{"compound": "chalcopyrite AgAlTe2", "system": "on the r2SCAN+rVV10 structure", "method": "an optimally tuned hybrid with spin-orbit coupling", "calculated band gap [eV]": 2.3, "experiment": "band gap = 2.27 eV (300 K, room-temperature measurement quoted from Tell et al.)"}